crystal	space group	system	theory	remark	result	measured
rubidium tellurite (Rb2TeO3)	C2/m, No. 12	(010) plane strained biaxially by -1%	PET-OMAD-S (machine-learned potential)	-	energy relative to the unstrained structure 0.580 meV per atom; direction-averaged in-plane stress σ_ip (positive for tension) -0.409 GPa	-
α-ferric oxide	-	-	LDA+U	doubtful: the run may have ended in a false, metastable or unconverged electronic or spin state	maximum atom-resolved spin moment 4.089 μB	ordered moment 5 μB (α, corundum, for Fe, approximate, neutron diffraction)
CdMg3O4	P-4m2	-	PBE	doubtful	harmonic average of the effective mass of holes over crystal directions 1.221 m₀	-
Eu4IrTl	F-43m	-	PBE+U	-	E_form -0.3 eV per atom	-
CrMnAs2	Pmc21, No. 26	-	SCAN	doubtful	density of states within about 0.2 eV of the Fermi energy 0.571 states/eV per atom; spin polarization near the Fermi level -29.95 %	-
In4Al2P5As	Pmm2, No. 25	-	PET-MAD-S 1.6 (machine-learned potential)	-	lowest zone-center optical phonon frequency (negative if imaginary) 48.73 cm-1	-
ZrSiC2	R3m, No. 160	[0001] axis strained uniaxially by -0.8%	PBEsol	without LO-TO splitting	maximum zone-center phonon frequency (no LO-TO splitting) 774 cm-1	-
Pb2SnS4	Ama2	-	PBEsol	-	theoretical minimum vertical band gap 1.736 eV	-
ScInAl4N6	Cm, No. 8	(010)-plane biaxial strain: +1.5%, cell clamped out of plane	PBEsol	-	theoretical band gap 2.7 eV	-
In2GaAl2N5	Cm	-	PET-MAD-S 1.6 (machine-learned potential)	-	θ_D from the mean sound velocity 582.0 K	-
Mg3Zn3STe5	P3m1, No. 156	-	r²SCAN	-	ρ_calc 4.457 g/cc; mean nearest-neighbour (NN) spacing 2.619 Å; lattice parameter along the a axis 4.344 Å; cell length c 21.41 Å; ⟨d_NN⟩ (Mg site, 4-fold coordination) 2.680 Å	-
CuCr2S4	Fd-3m	at 5 GPa	PBEsol	-	net spin moment 0.7 μB/atom	CuCr2S4 (Fd-3m) at ambient pressure: saturation moment per atom 0.6571 μB (polycrystal, 4.2 K, pendulum magnetometer)
Cd2HfZrO6	P4/mmm	-	PBEsol	-	E_form -2.3 eV per atom	-
Cs2ZrI6	Fm-3m	-	HSE06	-	theoretical band gap 2.6 eV	-
AuAgGa2	Fm-3m, No. 225	at the lattice parameters of AuScGa2	MACE-MPA-0 (machine-learned potential)	-	lowest zone-center optical phonon frequency (negative if imaginary) 55.27 cm-1	-
Sr2AlTaSe6	C2/m, No. 12	at the lattice parameters of Sr2AlTaS6	PBEsol	-	mean nearest-neighbour (NN) spacing 2.478 Å; ⟨d_NN⟩ (Se site, 2-fold coordination) 2.424 Å	-
Al3GaO6	R-3, No. 148	(0001) plane strained biaxially by -1%	PBEsol	-	lattice parameter along the a axis 4.782 Å; cell length c 26.44 Å; ρ_calc 4.693 g/cc; mean nearest-neighbour (NN) spacing 1.858 Å; minimum first-shell distance around Al 1.842 Å; longest center-to-vertex distance in the Al coordination polyhedron 1.982 Å	-
zirconium tetrachloride (ZrCl4)	P2/c, No. 13	-	optB88-vdW	-	cell volume per atom 27 Å3/atom	volume 27.82 Å³/atom (diffraction)
Mn6SnGeC2	P4/mmm	-3% biaxial strain in the (001) plane	PBEsol	-	density of states within about 0.2 eV of the Fermi energy 0.683 states/eV per atom; spin polarization near the Fermi level -37.56 %; maximum atom-resolved spin moment 1.072 μB; energy relative to the unstrained structure 37.52 meV per atom; direction-averaged in-plane stress σ_ip (positive for tension) -19.57 GPa	-
ZnTlGaO4	R3m, No. 160	at the lattice parameters of ZnTlAlO4	PBE	-	modulus of rigidity (Hill average) 45.63 GPa; E_VRH 125.8 GPa; single-crystal elastic constant C11 231.8 GPa; single-crystal elastic constant C12 148.1 GPa; single-crystal elastic constant C13 133.5 GPa	-
Au3Ag5	Pm, No. 6	+2% uniaxial deformation along [100], cell otherwise fixed	SevenNet-l3i5 (machine-learned potential)	-	energy relative to the unstrained structure 2.877 meV per atom; stress along the uniaxial loading direction (positive for tension) 2.472 GPa	-
Cd3S2Se	C2/m	-1.2% biaxial strain in the (001) plane	PET-MAD-S 1.6 (machine-learned potential)	-	energy relative to the unstrained structure 2.545 meV per atom; direction-averaged in-plane stress σ_ip (positive for tension) -1.598 GPa	-
CsMn2B2	I4/mmm, No. 139	at the lattice parameters of CsMn2P2	PBE	-	density of states within about 0.2 eV of the Fermi energy 0.453 states/eV per atom; spin polarization near the Fermi level 10.51 %; maximum atom-resolved spin moment 1.888 μB	-
MnCdO2	P4/mmm	-	LDA	not the ground state	density of states within about 0.2 eV of the Fermi energy 0.153 states/eV per atom; mean carrier speed at the Fermi energy 3.152 10⁵ m/s; spin polarization near the Fermi level 64.67 %; maximum atom-resolved spin moment 4.431 μB	-